Calculated properties

RuTiSi [Pnma, #62], [010] axis strained uniaxially by -1%; PET-MAD-S 1.6 (machine-learned potential); V/N 14.3 Å^3/atom; vs measured: unstrained RuTiSi (Ima2): volume = 14.16 Å³/atom (diffraction)
Cu2NiTa [Pmmn, #59]; DFT-PBEsol; V/N 12.6 Å^3/atom